Zr5CO4 (space group No. 166), P = 6 GPa; GGA-PBEsol; cell parameter a: 3.233 Å; c-axis length: 38.60 Å; ρ: 7.586 g/cm³; mean distance to the closest neighbouring atom: 2.248 Å; average nearest-neighbor distance at the 6-coordinate O site: 2.273 Å
ordered Hg0.5Zn0.5Te (space group No. 156), (0001) biaxial strain, ε = -0.75%; PET-OMAD-S (machine-learned potential); average volume per atom: 31 Å^3/atom
GaSBr (space group Pmmn), -3.6% uniaxial strain along [010], other dimensions held; HSE06@PBE; computed min. direct gap: 2.076 eV
In4P2AsSb (space group No. 160), (0001) biaxial strain, ε = -0.8%; PET-MAD-S 1.6 (machine-learned potential); average volume per atom: 28 Å^3/atom
WZ InP, uniaxial strain ε = +3% along [0001]; GFN1-xTB (tight binding); wavenumber of the lowest-lying optical phonon at the Brillouin zone centre (negative if imaginary): 49.50 cm^-1
ordered Sn0.125Si0.875C (space group No. 8), P = 9 GPa; r²SCAN; distance from tin to the furthest atom in its first coordination sphere: 2.106 Å; volumetric strain: -3.850 %
ordered ZnS0.75Se0.25 (space group No. 156); GGA-PBEsol; computed min. direct gap: 1.584 eV
hexagonal Mg2Ni (space group P6222); GGA-PBE; average volume per atom: 17 Å^3/atom [observed: volume 17.17 Å³/atom (diffraction)]
Mg2STe (space group P3m1); PET-MAD-S 1.6 (machine-learned potential); B_0: 44 GPa
orthorhombic perovskite CaRuO3, uniaxial strain ε = -0.8% along [100]; GGA-PBEsol; cell parameter a: 5.491 Å; cell parameter along the b axis: 7.606 Å; c-axis length: 5.302 Å; ρ: 5.674 g/cm³; mean distance to the closest neighbouring atom: 2.036 Å; shortest bond length from Ca to its first coordination sphere: 2.268 Å [observed: CaRuO3 (Pnma): a = 5.533, b = 7.663, c = 5.357 Å (powder X-ray diffraction, on the paper's own axes)]
Ti2CrS2Se4 (space group No. 156); rev-vdW-DF2; density of electronic states g(E) within roughly 0.2 eV on either side of the Fermi level: 0.439 states/eV per atom; spin polarisation of the electronic states near the Fermi level: 44.56 %; maximum atom-resolved spin moment: 2.442 μ_B
AlGaAs2 (space group F-43m); GGA-PBEsol; energy difference ΔE with respect to the P-4m2 ordered configuration: -1.000 meV/atom
RhCu3 (space group No. 65), (001) biaxial strain, ε = -1.5%; GGA-PBEsol; cell parameter a: 5.129 Å; cell parameter along the b axis: 7.033 Å; c-axis length: 2.634 Å; ρ: 10.26 g/cm³; mean distance to the closest neighbouring atom: 2.544 Å; shortest bond length from Rh to its first coordination sphere: 2.544 Å
PdFe (space group No. 166); LDA; density of electronic states g(E) within roughly 0.2 eV on either side of the Fermi level: 0.807 states/eV per atom; ⟨v_F⟩: 4.082 10⁵ m/s; spin polarisation of the electronic states near the Fermi level: -65.41 %; maximum atom-resolved spin moment: 2.837 μ_B [observed: PdFe (CuAu type, P4/mmm): ordered moment 2.9 μB (for Fe, ordered state)]
Ga3PAs2 (space group No. 44); GW (G0W0 from PBE); computed min. direct gap: 1.744 eV
α-Li3Sb; GGA-PBEsol; wavenumber of the lowest-lying optical phonon at the Brillouin zone centre (negative if imaginary): 54.01 cm^-1
HfZr2SiO8 (space group I-42m); optB88-vdW; harmonic average of the effective mass of holes over crystal directions: 2.012 m_0
CrHfN2 (space group No. 123); GGA-PBE (remark: without LO-TO splitting); maximum zone-center phonon frequency (no LO-TO splitting): 540 cm^-1
MgGeN2 (space group No. 156), uniaxial strain ε = -0.8% along [0001]; HSE06; computed bandgap: 1.2 eV [observed: MgGeN2 (Pna21): band gap 4.28 eV (film, optical transmittance)]
SnReTe4 (space group P3m1); r²SCAN; density of electronic states g(E) within roughly 0.2 eV on either side of the Fermi level: 0.774 states/eV per atom
Ni4Cu3In7 (space group P3m1), at 10 GPa; GGA-PBE (remark: doubtful); density of electronic states g(E) within roughly 0.4 eV on either side of the Fermi level: 0.736 states/eV per atom
Pd2Ni2GeSi3 (space group No. 6); r²SCAN (remark: doubtful: it includes the strain energy of another functional's geometry); formation energy: -0.4 eV atom⁻¹
ScNi2Si2 (space group No. 139), fixed LaNi2Si2 cell; GGA-PBE; computed bandgap: 0.0 eV
Au2In3Sb (space group R3m), +1% biaxial strain in the (0001) plane; GGA-PBEsol (remark: doubtful); strain-induced change in total energy: 1.530 meV/atom
wurtzite-derived ZnSiN2, P = 15 GPa; HSE06@PBE; computed min. direct gap: 5.713 eV
InNaS (space group P4/mmm); LDA; Debye temperature from elastic constants: 241.8 K
K3Bi (space group No. 194); LDA; average volume per atom: 41 Å^3/atom [observed: volume 45.17 Å³/atom (diffraction)]
TaNbO5 (space group No. 31), (001) biaxial strain, ε = +1.5%; GGA-PBEsol; cell parameter a: 3.891 Å; cell parameter along the b axis: 3.959 Å; c-axis length: 12.79 Å; ρ: 5.961 g/cm³; mean distance to the closest neighbouring atom: 1.880 Å; shortest bond length from O to its first coordination sphere: 1.788 Å
ordered Cd0.75Hg0.25Se (space group No. 166); r²SCAN; formation energy: -0.5 eV atom⁻¹
FePb2SbO6 (space group No. 123), P = 4 GPa; MACE-MPA-0 (machine-learned potential); average volume per atom: 13 Å^3/atom
Sc2Ni2Sn (space group No. 127), uniaxial strain ε = -1.5% along [001]; GGA-PBE; average volume per atom: 17 Å^3/atom [observed: unstrained Sc2Ni2Sn (P4/mbm): volume 17.00 Å³/atom (diffraction)]
Nb3AsP2 (space group No. 8), (001) biaxial strain, ε = +4.5%; LAK; computed bandgap: 0.0 eV